Calculated properties

formula, space group, case, theory, remark, result, observed
copper zinc tin sulphide (Cu2ZnSnS4), No. 6, -, HSE, doubtful: it includes the strain energy of another functional's geometry, E − E(Pmn21 ordering) 51.76 meV/atom, -
Hf2Mn6B, No. 225, -, r²SCAN, -, calculated density 9.328 g/cm³; mean nearest-neighbour (NN) spacing 2.236 angstrom; a 7.919 angstrom; mean first-shell distance at the Mn site 2.075 angstrom, -
CuGa2PSe2, No. 119, -, SevenNet-0 (machine-learned potential), -, formation energy per atom -0.5 eV per atom, -
Ag2NiGeSe4, No. 31, -, HSE, doubtful: it relaxed to a cell whose proportions differ from the given one's by over 8%, formation energy per atom -0.2 eV per atom, -
silver hexafluorotantalate (AgTaF6), No. 132, -, SG4, -, formation energy per atom -2.6 eV per atom, -
3R-tungsten(IV) sulfide, No. 160, -, TASK, -, directional harmonic mean hole mass ⟨1/m_h*⟩⁻¹ 0.686 m₀, "WS2 (single layer, P63/mmc): hole mass = 0.39 m_e (monolayer, film, 300 K, parabolic fit of ARPES bands)"
Y2Co4Si3P, No. 99, -2% uniaxial strain parallel to [110], r²SCAN, -, magnetic moment 0.1 μ_B/atom, -
Li2ZnGeS4, No. 42, -, SevenNet-l3i5+D3(BJ) (machine-learned potential), -, cell volume per atom 19 Å³/atom, "Li2ZnGeS4 (Pc): volume = 19.84 Å³/atom (296 K, diffraction)"